According to PBEsol, Ba₂OsCoO₆ (space group Fm3̄m, #225) (remark: not the ground state) has a mean atomic volume of 12.7 Å³ per atom.

At the r2SCAN level, Cr2CdC (space group R3m) shows a mean atomic volume of 12.9 Å³ per atom.

At the PBEsol level, MgZnSc₄Se₈ (space group F4̄3m, #216) shows a mean atomic volume of 23.7 Å³ per atom.

In the lab, YS (Fm-3m) shows a volume of 20.65 Å³/atom (diffraction). At the PET-MAD-S 1.6 (machine-learned potential) level, rock-salt yttrium monosulphide (space group Fm3̄m, #225) shows a mean atomic volume of 21.2 Å³ per atom.

According to PET-OMAD-S (machine-learned potential), Ti2GaSi (space group P63/mmc) has a mean atomic volume of 16.5 Å³ per atom.

According to PBEsol, LuScCu₂O₂Se₂ (space group P4mm, #99) (under an applied pressure of 10 GPa) has a mean atomic volume of 13.7 Å³ per atom.

According to PBEsol, Cs₂TeCl₂Br₄ (space group I4/mmm, #139) has a mean atomic volume of 34.4 Å³ per atom.

At the r2SCAN level, PtRuGeSi (space group Pm, #6) shows a mean atomic volume of 14.8 Å³ per atom.